DFT results

Task: estimate the DFT-PBE result for lithium silver fluoride (Li2AgF3) [P-3m1].
Answer: a 2.966 Å, unit-cell parameter c 8.216 Å, D_calc 4.742 g/cc, mean nearest-neighbour distance 2.124 Å and shortest interatomic distance involving Ag 2.509 Å

Q: What does PBE+U give for BiCo4B3O10 [Cm]?
A: The a is 8.174 Å, the lattice constant b is 15.66 Å, the unit-cell parameter c is 3.326 Å and the ∠(a, c) of the conventional cell is 109.2 degrees.

Task: estimate the DFT-PBE result for Mg2GeSiO6 [R3].
Answer: a 4.902 Å, unit-cell parameter c 13.79 Å, D_calc 4.258 g/cc and mean nearest-neighbour distance 1.867 Å

Task: estimate the DFT-r2SCAN result for ordered Mg0.5Zn0.5 [Pm-3m] (pressure: 5 GPa).
Answer: a 3.178 Å, D_calc 4.641 g/cc, mean nearest-neighbour distance 2.752 Å and shortest interatomic distance involving Zn 2.752 Å

Task: estimate the DFT-PBEsol result for TiCa2SiO6 [P4/mmm] (+0.5% axial strain in the [110] direction).
Answer: a 3.755 Å, unit-cell parameter c 7.327 Å, D_calc 4.052 g/cc, mean nearest-neighbour distance 1.965 Å, shortest O nearest-neighbour distance 1.715 Å and maximum distance from O to its first-shell neighbors 1.877 Å

Q: What does rev-vdW-DF2 give for Mo3TiSe4Te4 [Pm] ((001) biaxial strain, ε = +1.2%)?
A: The a is 6.255 Å, the lattice constant b is 3.478 Å, the unit-cell parameter c is 13.22 Å, the D_calc is 6.793 g/cc, the mean nearest-neighbour distance is 2.620 Å and the shortest Ti nearest-neighbour distance is 2.526 Å.

Task: estimate the DFT-PBEsol result for intermetallic Fe3CoMn3 [Cm] (remark: doubtful).
Answer: a 7.661 Å, lattice constant b 3.435 Å, unit-cell parameter c 5.395 Å, D_calc 9.246 g/cc, mean nearest-neighbour distance 2.400 Å and ∠(a, c) of the conventional cell 98.12 degrees

Q: What does DFT-PBE give for GaIn3Te2Se2 [F222] ((010) biaxial strain, ε = -1.5%)?
A: The a is 6.948 Å, the lattice constant b is 11.81 Å, the unit-cell parameter c is 11.62 Å, the D_calc is 5.759 g/cc, the mean nearest-neighbour distance is 2.905 Å and the shortest In nearest-neighbour distance is 2.656 Å.

Task: estimate the DFT-PBEsol result for Pb2ZrTiO6 [Pmm2].
Answer: a 4.007 Å, lattice constant b 7.932 Å, unit-cell parameter c 4.274 Å, D_calc 7.938 g/cc, mean nearest-neighbour distance 2.032 Å and shortest Pb nearest-neighbour distance 2.471 Å

Experimentally, GeO2 (P42/mnm) at ambient pressure has a = 4.407, c = 2.862 Å (powder). Experimentally, GeO2 (tetragonal, P42/mnm) at ambient pressure has a density of 6.239 g/cm³ (298 K).
Task: estimate the DFT (LDA) result for rutile GeO2 [P42/mnm] (at 8 GPa).
Answer: a 4.330 Å, unit-cell parameter c 2.856 Å, D_calc 6.488 g/cc, mean nearest-neighbour distance 1.862 Å, shortest O nearest-neighbour distance 1.862 Å and maximum distance from O to its first-shell neighbors 1.867 Å

Q: What does DFT-PBE give for intermetallic In10GaSn [C2]?
A: The a is 11.54 Å, the lattice constant b is 5.757 Å, the unit-cell parameter c is 10.25 Å, the D_calc is 6.840 g/cc, the mean nearest-neighbour distance is 3.312 Å and the ∠(a, c) of the conventional cell is 107.6 degrees.

Task: estimate the DFT-PBE result for rhenium molybdenum oxide (ReMoO5) [Cc].
Answer: a 12.72 Å, lattice constant b 4.855 Å, unit-cell parameter c 5.439 Å, D_calc 7.304 g/cc, mean nearest-neighbour distance 1.887 Å and ∠(a, c) of the conventional cell 101.4 degrees

In the lab, TiO (C2/m) shows a = 9.34 Å (diffraction, on the paper's own axes) and a density of 4.93 g/cm³ (α, monoclinic, theoretical density).
Task: estimate the DFT-PBE result for monoclinic TiO.
Answer: a 9.335 Å, lattice constant b 4.169 Å, unit-cell parameter c 5.849 Å, D_calc 4.881 g/cc, mean nearest-neighbour distance 2.046 Å and ∠(a, c) of the conventional cell 107.3 degrees

Task: estimate the DFT-PBEsol result for Ti3Ta3Al2C4 [P-3m1].
Answer: a 3.077 Å, unit-cell parameter c 18.61 Å, D_calc 8.579 g/cc and mean nearest-neighbour distance 2.245 Å

Task: estimate the DFT-PBE result for Sn2Zn3MgSi2N8 [C2] (+1.2% axial strain in the [100] direction).
Answer: a 6.681 Å, lattice constant b 8.895 Å, unit-cell parameter c 6.608 Å, D_calc 5.295 g/cc, mean nearest-neighbour distance 1.887 Å and shortest Sn nearest-neighbour distance 2.076 Å

In the lab, unstrained GaS (hexagonal (lamellar), P63/mmc) shows a density of 3.86 g/cm³.
Q: What does PBE+D3(BJ) give for gallium sulfide (GaS) [P-6m2] ((0001) biaxial strain, ε = +1.5%)?
A: The a is 3.642 Å, the unit-cell parameter c is 15.20 Å, the D_calc is 3.872 g/cc, the mean nearest-neighbour distance is 2.356 Å, the shortest Ga nearest-neighbour distance is 2.356 Å and the maximum distance from Ga to its first-shell neighbors is 2.449 Å.